First-principles data

[r2SCAN] K₃O₄V in I4̄2m, tetragonal, biaxial ε∥ = -2%, (001) plane: atomic volume = 19.9 Å³ per atom [experiment: unstrained K3O4V (I-42m): volume = 17.82 Å³/atom (diffraction)]
[HSE06] Al₂Y in P6/mmm, hexagonal, biaxial ε∥ = +2%, (0001) plane: calculated VBM–CBM gap = 0.00 eV [experiment: unstrained Al2Y (Fd-3m): band gap = 0 eV (a metal, no gap)]
[r2SCAN] NbP₂Ta in Pmm2, orthorhombic, biaxial ε∥ = -0.75%, (010) plane: electronic density of states near the Fermi level (within about 0.2 eV) = 0.095 states/eV per atom, energy difference ΔE with respect to the unstrained lattice = 1.933 meV atom⁻¹, mean biaxial stress (tension positive) = -2.600 GPa
[PBEsol] Ni4SnSiO8 in F-43m, at 8 GPa: largest on-site spin moment = 1.551 Bohr magnetons
[HSE06] Ti2SeS in Imma, on the lattice of Zr2SeS: calculated VBM–CBM gap = 0.00 eV
[SevenNet-0 (machine-learned potential)] As₃In₅P₂ in C2, monoclinic (remark: without LO-TO splitting): highest phonon wavenumber at q = 0 (without LO–TO splitting) = 300 1/cm
[r2SCAN] GeSiTi₂Zr₂ in P4mm, tetragonal, biaxial ε∥ = +2%, (001) plane: strain perpendicular to the (001) plane = -1.083 %
[rVV10] SeSnTe in P3̄m1, trigonal, biaxial ε∥ = -1.5%, (0001) plane: calculated VBM–CBM gap = 0.00 eV